First-principles data

crystal; symmetry; case; measured; method; mean atomic volume [A^3/atom]
HgGePAs; I212121; -; -; DFT (PBEsol); 23.6
MgPd5Al4; P4/mmm; -; -; PET-OMat-S (machine-learned potential); 14.9
InSeO₃F; P2₁/m, No. 11; -; -; DFT (r2SCAN); 15.0
TiVGe; I4/mmm, No. 139; under uniaxial strain of +0.5% in the [100] direction; -; HSEsol; 14.4
In4Sn; C2/m; +1.5% biaxial strain in the (001) plane; -; AM05; 26.5
Mo; -; -; volume = 15.57 Å³/atom (diffraction); DFT (PBEsol); 15.3
2H-WSe2; P63/mmc; at 1 GPa; WSe2 (P63/mmc) at ambient pressure: volume = 20.15 Å³/atom (diffraction); rev-vdW-DF2; 20.2
ZrTiZnGa; I4̄m2, No. 119; -; -; r2SCAN+SOC; 16.9
CsMgAs; P4/nmm, No. 129; -; -; DFT (r2SCAN); 31.1
Pd2Si; P-62m; -; volume = 13.94 Å³/atom (diffraction); hybrid DFT (HSE06); 14.0
ZrTeS₄; P2/m, No. 10; -; -; HSE06+D3; 24.2
SbF₃; Cmcm, No. 63; -; SbF3 (Ama2): volume = 16.76 Å³/atom (diffraction); PET-OMat-S+D3(BJ) (machine-learned potential); 14.3
InAl₃N₄; P3m1, No. 156; +0.8% (0001) biaxial strain; -; DFT (r2SCAN); 11.8
Cd5S3Te2; R3m; -; -; DFT (PBEsol); 28.2
Nb3CN2; I4/mmm; -; -; MS0; 10.9
SnSi₃Ge₆; Cm, No. 8; under 4 GPa pressure; -; PET-OMat-S (machine-learned potential); 22.5